DFT results

formula; symmetry; case; measured; functional; remark; result
Sc5Se4S; I4/m, tetragonal; (100) facet, thickness t = 8.5 Å; -; HISS+SOC; doubtful: it includes the strain energy of another functional's geometry; surface energy 0.81 J/m2
Ca5Mg4Y; P4/mmm, tetragonal; neutral vacancy on the yttrium sublattice, simulation box of 40 atoms; -; DFT (r2SCAN); -; density of states within about 0.4 eV of the Fermi level 0.952 states/eV per atom
TaPt; P4/nmm, tetragonal; (110) facet, thickness t = 11.8 Å; -; MACE-MPA-0 (machine-learned potential); -; surface energy 1.81 J/m2
MnAl10Au2; C2/m; far pair; -; PBEsol+DMFT; doubtful: the result may owe much to the strain of another method's geometry; "largest lasting moment of a d shell in the paramagnet 1.250 μB; largest instantaneous moment of a d shell 2.251 μB"
NaAg3Te4O14; C2/m; -; -; DFT (r2SCAN); -; "density 6.434 g/cm³; mean distance to the nearest neighbour 1.984 Å; lattice constant a 12.62 Å; lattice constant b 7.258 Å; lattice constant c 7.590 Å; β of the conventional cell 126.6 °"
RbHgF2Br; P2_1/m, monoclinic; (010) facet, thickness t = 7.3 Å; -; hybrid DFT (HSE06); -; ionization potential 7.26 eV
Ni3Zn; Pm-3m, cubic; -; -; DFT (r2SCAN); -; magnetic moment 0.36 μB/atom
SrRuIrSi2; I-4m2, tetragonal; (100) facet, thickness t = 10.4 Å; -; HSEsol; doubtful: it includes the strain energy of another functional's geometry; surface energy 2.09 J/m2
Ti3WIr2; P4/mmm, tetragonal; (101) facet, thickness t = 8.8 Å; -; DFT-PBEsol; -; surface energy 3.06 J/m2
MnFe6Ge6; P6/mmm, hexagonal; (10-11) facet, thickness t = 11.3 Å; -; DFT (r2SCAN); -; magnetic moment 1.40 μB/atom
RuAgO4; P-1; (010) surface, 9.6 Å film; -; PBEsol+DMFT; -; calculated band gap 0.00 eV
PbNbF6; Fm-3m, cubic; bismuth replacing niobium, substitution level 1/4; -; BEEF-vdW; -; density of states within about 0.4 eV of the Fermi level 0.755 states/eV per atom
Ti2NbPd; P4/mmm; (110) surface, 4.5 Å film; -; DFT (r2SCAN); -; surface energy 2.05 J/m2
YScIr; Pnma, orthorhombic; -; -; hybrid DFT (HSE06); -; calculated band gap 0.00 eV
Hf2PtSe4Te2; -; neutral antisite platinum on the selenium sublattice (site 3 of 4) in a sheet, simulation box of 27 atoms; -; WC; -; ionization potential 4.96 eV
K5PdO2I; P4/mmm, tetragonal; calcium replacing potassium (14-fold site), substitution level 1/20; -; hybrid DFT (HSE06); -; substitution energy -0.38 eV
Ce4TeSe3Cl4; I4mm, tetragonal; -; -; GAM; doubtful: it includes the strain energy of another functional's geometry; energy of mixing from CeTeCl and CeSeCl in the P4/nmm structure 11.42 meV/atom
Pb2CdSeTe2; Imm2, orthorhombic; (010) facet, thickness t = 6.2 Å; -; HISS+SOC; -; calculated smallest direct gap 1.111 eV
TiAu9; C2/m; -; -; DFT-PBEsol; -; formation energy -0.15 eV/atom
Hf2Sn2S7Se; Pm, monoclinic; neutral vacancy on the sulfur sublattice (site 6 of 7), simulation box of 24 atoms; -; r²SCANh; -; "calculated widest gap near the Fermi level 0.879 eV; calculated gap between filled and empty levels 0.879 eV"
Pd3AuP8; R-3; neutral O interstitial, 24-atom cell; -; BEEF-vdW; -; density of states within about 0.4 eV of the Fermi level 0.323 states/eV per atom
TaPt2Si3; Pmc2_1, orthorhombic; (010) facet, thickness t = 9.3 Å; -; DFT-PBEsol; -; surface energy 2.59 J/m2
ceria (CeO2); Fm-3m, cubic; -; optical gap 3.25 eV (from O 2p to Ce 4f states, at an unstated temperature, by diffuse reflectance); HSEsol; -; "calculated widest gap near the Fermi level 3.569 eV; calculated gap between filled and empty levels 3.569 eV"
Y2Pt4Al3Ge; P-4m2, tetragonal; neutral germanium interstitial, 30-site supercell, all Δμ = 0 relative to the elemental phases; -; SevenNet-0 (machine-learned potential); -; formation energy 1.79 eV
Na3AlF6; P21/c; -; -; DD-r²SCANH; -; "calculated widest gap near the Fermi level 13.74 eV; calculated gap between filled and empty levels 13.74 eV"
MoAl12; Im-3, cubic; niobium replacing aluminum, substitution level 1/48; -; SCAN+rVV10; -; density of states within about 0.4 eV of the Fermi level 0.346 states/eV per atom
CaY3Pt8; P3m1, trigonal; neutral vacancy on the yttrium sublattice (next to 12 Pt and 4 Y), simulation box of 36 atoms; -; MS-B86bl; -; density of states within about 0.4 eV of the Fermi level 0.629 states/eV per atom
CdHg3Zn4S8; P3m1, trigonal; aluminum replacing zinc (site 2 of 4), substitution level 1/12; -; hybrid DFT (HSE06); doubtful: it includes the strain energy of another functional's geometry; substitution energy 0.62 eV
In3Al2GaSb6; P31m, trigonal; -; -; mBJ; -; hole mass (harmonic mean over directions) 0.148 m_e
IrCuAl2; Fm-3m, cubic; neutral antisite iridium on the copper sublattice, simulation box of 32 atoms; -; DFT (r2SCAN); -; "mean outward shift of the defect site's first shell of neighbours 0.014 Å; largest shift of a host atom 0.029 Å"
Sn3S4Te2; C2/m, monoclinic; -; -; HSE06+D3(BJ); -; formation energy -0.41 eV/atom
TiTaMo2; Cmcm, orthorhombic; (110) facet, thickness t = 10.3 Å; -; DFT-PBEsol; -; surface energy 3.06 J/m2